Benchmark for Ba2MgB6O12 (R-3)

Band gap. Calculations give 6.95 eV with HSE06@PBE, 9.47 eV with DD-RSH-CAM, 5.07 eV with DFT-PBEsol, 7.19 eV with hybrid DFT (HSE06), 5.27 eV with vdW-DF2, 5.22 eV with PBE+D3(BJ), 9.03 eV with GLLB-SC, 8.91 eV with evGW0, 5.20 eV with DFT-PBE, 8.55 eV with GW (G0W0@r2SCAN), 8.67 eV with G0W0@r2SCAN, 6.10 eV with DFT (r2SCAN), 5.07 eV with PBEsol+D3(BJ) and 6.15 eV with r2SCAN+rVV10. In the lab it is 6.97 eV (optical gap, single crystal, UV transmission cut-off).

Lattice constant c. Calculations give 17.07 Å with DFT-PBE. Experiment gives 16.721 Å (single crystal, single-crystal X-ray diffraction).

Volume. Calculations give 12.02 Å³/atom with SevenNet-0 (machine-learned potential), 11.63 Å³/atom with hybrid DFT (HSE06), 12 Å³/atom with DFT-PBE, 11.44 Å³/atom with DFT (r2SCAN), 12.14 Å³/atom with MACE-MPA-0 (machine-learned potential) and 11.21 Å³/atom with r2SCAN+rVV10. Experiment gives 11.57 Å³/atom (293 K, diffraction).

Lattice constant a. Calculations give 7.151 Å with DFT-PBE. Experiment gives 7.094 Å (single crystal, single-crystal X-ray diffraction).